DFT results

SevenNet-l3i5 (machine-learned potential) gives TaWSi$_{4}$ [C2/m] (+3% [100] uniaxial strain) a strain-induced change in total energy of 10.24 meV per atom and an axial stress under uniaxial loading (tensile positive) of 7.459 GPa.
GGA-PBE gives InB$_{5}$P$_{6}$ [Cm] a volume of 13.7 Å^3/atom.
MACE-MPA-0 (machine-learned potential) gives HgSiNSb [P3m1] a lowest q = 0 optical phonon frequency ν$_{opt}$ (minus sign if imaginary) of 29.44 cm^-1.
r²SCAN predicts that MgZn$_{2}$O$_{3}$ [P6$_{3}$mc] (P = 12 GPa) has a volume of 11.0 Å^3/atom.
RPBE gives ordered MoSi$_{0.5}$Ge$_{1.5}$ [Amm2] a volume of 15.4 Å^3/atom.
r²SCAN predicts that zinc blende ZnSe has a volume of 22.6 Å^3/atom. In the lab, it shows a volume of 22.55 Å³/atom (diffraction).
GGA-PBE predicts that ZrNiCu [P$\bar{6}$2m] (+0.75% [1$\bar{1}$00] uniaxial strain) has a cell parameter a of 6.801 Å, a unit-cell parameter c of 3.417 Å, a density ρ of 7.801 g/cc, a ⟨d$_{NN}$⟩ of 2.549 Å, a shortest center-to-vertex distance in the Zr coordination polyhedron of 2.682 Å and a distance from zirconium to the furthest atom in its first coordination sphere of 2.936 Å.
PBE+D3(BJ) predicts that ordered NbS$_{0.5}$Se$_{1.5}$ [P$\bar{6}$m2] (biaxial ε$_{∥}$ = +1.5%, (0001) plane) (remark: doubtful) has an average DOS within approximately ±0.4 eV of the Fermi level of 0.716 states/eV per atom.
SevenNet-0+D3(BJ) (machine-learned potential) predicts that ordered In$_{0.5}$Ga$_{0.5}$P$_{0.25}$Sb$_{0.25}$As$_{0.5}$ [C2] (+1% [010] uniaxial strain) has a volume of 26.2 Å^3/atom.
GGA-PBEsol gives NaGa$_{4}$ [I4/mmm] (-3.6% equibiaxial strain in (001), other strain components zero) a ⟨d$_{NN}$⟩ of 2.633 Å and a shortest center-to-vertex distance in the Na coordination polyhedron of 3.115 Å.
GGA-PBE gives HfNb5CN5 [P3m1] (at 8 GPa) an average DOS within approximately ±0.4 eV of the Fermi level of 0.403 states/eV per atom.
GGA-PBE predicts that GeSi$_{2}$O$_{6}$ [C2] (remark: doubtful) has a hole effective mass (harmonic mean over directions) of 3.278 mₑ.
HSE gives AgO [P42/mmc] a calculated VBM–CBM gap of 0.00 eV. In experiments on AgO (P21/c), the band gap is 1.1 eV (upper end of a quoted experimental range).
HSE03 gives a two-dimensional structure of TiSeTe (remark: doubtful: this k-mesh is coarse for a metal) an electron work function of 4.73 eV.
RPBE gives cubic SrMnO$_{3}$ (remark: not the ground state) a polycrystalline shear modulus in the Voigt-Reuss-Hill approximation of 92.74 GPa, a Young's modulus (Voigt–Reuss–Hill average) of 227.7 GPa, a single-crystal elastic constant C11 of 240.1 GPa, a single-crystal elastic constant C12 of 88.96 GPa, a single-crystal elastic constant C44 of 106.3 GPa and a maximum atom-resolved spin moment of 2.781 Bohr magnetons. Experimentally, it has an ordered moment of 2.6 μB (cubic perovskite, for Mn).
DFT-LDA gives Ru5Si3 [Pbam] (+2.4% uniaxial strain along [001]) an average DOS within approximately ±0.4 eV of the Fermi level of 0.715 states/eV per atom, a strain-induced change in total energy of 7.331 meV per atom and an axial stress under uniaxial loading (tensile positive) of 7.514 GPa.